Computed values

Within GFN1-xTB (tight binding), Ga3AlAs4 (Cm) (-1.5% biaxial strain in the (010) plane) is found to have a volume of 23.0 Å³ per atom.

monoclinic TiSi$_{2}$O$_{6}$ (C2) (-2.4% biaxial strain parallel to (001)) was studied in PET-MAD-S 1.6 (machine-learned potential), where its volume equals 13.8 Å³ per atom.

tetragonal KYSi$_{2}$O$_{6}$ (P4/mmm) (at a pressure of 4 GPa) was studied in PET-OMat-S (machine-learned potential), where its volume equals 9.5 Å³ per atom.

Within DFT-PBEsol, spinel MgTi$_{2}$O$_{4}$ (at a pressure of 10 GPa) is found to have a volume of 10.2 Å³ per atom.

Within DFT-PBE, rhombohedral TiSiC$_{2}$ (R3m) is found to have a volume of 11.8 Å³ per atom.

Within DFT-PBE, monoclinic InGaN$_{2}$ (Cm) (uniaxial [010] strain of +1.5%) is found to have a volume of 13.9 Å³ per atom.

When Cu (Fm-3m) is measured, the volume is 11.81 Å³/atom (diffraction). Within DFT (LDA), Cu (Fm-3m) is found to have a volume of 10.8 Å³ per atom.

Lu2YSc3O9 (P3m1) (+3% biaxial strain in the (0001) plane) was studied in DFT-r2SCAN, where its volume equals 12.4 Å³ per atom.

When ZnPt (P4/mmm) is measured, the volume is 14.40 Å³/atom (diffraction). Within DFT (LDA), ZnPt (Pm-3m) is found to have a volume of 13.5 Å³ per atom.

Within DFT-r2SCAN, monoclinic Cd$_{3}$ZnS$_{3}$Se (Pm) (uniaxial [010] strain of +2.25%) is found to have a volume of 24.9 Å³ per atom.

Within DFT (LDA), Ag2InAlO4 (P-1) (P-1 order) is found to have a volume of 12.4 Å³ per atom.

Measurements on HfSi2 (Cmcm) find a volume of 16.23 Å³/atom (diffraction). ZrSi2-type hafnium disilicide was studied in vdW-DF, where its volume equals 17.2 Å³ per atom.